DFT results

Within r2SCAN, SrGa12O19 (P63/mmc) is found to have an atomic volume of 10.4 Å³/atom.

Mg6Ir2B (Pmm2) was studied in r2SCAN, where its atomic volume equals 18.1 Å³/atom.

Within r2SCAN, Zn$_2$BeP$_2$ (P4$_2$/nmc) is found to have an atomic volume of 16.2 Å³/atom.

Within r2SCAN, Cr$_3$VTa$_2$ (P6$_3$/mmc) is found to have an atomic volume of 14.0 Å³/atom.

Al$_3$NiY$_3$Si$_2$ (P$\bar{6}$2m) was studied in r2SCAN, where its atomic volume equals 18.8 Å³/atom.

Pd$_2$Mg$_2$Si (C2/c) was studied in r2SCAN, where its atomic volume equals 16.8 Å³/atom.

Within r2SCAN, Cd$_3$GeO$_5$ (P2$_1$) is found to have an atomic volume of 13.8 Å³/atom.

Experimentally, HfN (Fm-3m) has a volume of 11.53 Å³/atom (diffraction). rock-salt HfN (Fm$\bar{3}$m) was studied in r2SCAN, where its atomic volume equals 11.6 Å³/atom.

Within r2SCAN, Ca2TbMgMn3As3O3 (P4/nmm) is found to have an atomic volume of 16.8 Å³/atom.

LaCsO$_2$ (R$\bar{3}$m) was studied in r2SCAN, where its atomic volume equals 21.2 Å³/atom.

Ni$_4$V$_5$P$_4$ (I4/m) was studied in r2SCAN, where its atomic volume equals 11.6 Å³/atom.

D023 HfAl3 (I4/mmm) was studied in revTPSS, where its atomic volume equals 16.8 Å³/atom.

Within r2SCAN, Nb$_7$S$_8$ (P$\bar{6}$m2) is found to have an atomic volume of 16.5 Å³/atom.

Within r2SCAN, PaNaN$_2$ (I4$_1$/amd) is found to have an atomic volume of 14.8 Å³/atom.

Within r2SCAN, wurtzite-derived MgGeN$_2$ is found to have an atomic volume of 11.8 Å³/atom.

Within PBEsol, Hf$_2$ScBiO$_8$ (P2) is found to have an atomic volume of 12.3 Å³/atom.

AlCo$_4$Fe$_5$ (P4/mmm) was studied in r2SCAN, where its atomic volume equals 11.7 Å³/atom.

ScZrTiOs3 (P4mm) was studied in r2SCAN, where its atomic volume equals 16.2 Å³/atom.

GaCo$_3$C (Pm$\bar{3}$m) was studied in PBEsol, where its atomic volume equals 10.0 Å³/atom.

Ta$_2$NaC$_2$F (P4/nmm) was studied in r2SCAN, where its atomic volume equals 11.6 Å³/atom.

Within r2SCAN, Zn$_4$Mg$_4$TeS$_7$ (F$\bar{4}$3m) is found to have an atomic volume of 22.2 Å³/atom.

TiWC2 (P63/mmc) was studied in r2SCAN, where its atomic volume equals 10.1 Å³/atom.

Within r²SCAN+rVV10, Ga$_7$InHg$_4$O$_{16}$ (C2/m) is found to have an atomic volume of 11.9 Å³/atom.

Al$_3$Zr$_7$HfY (Cmmm) was studied in r2SCAN, where its atomic volume equals 21.4 Å³/atom.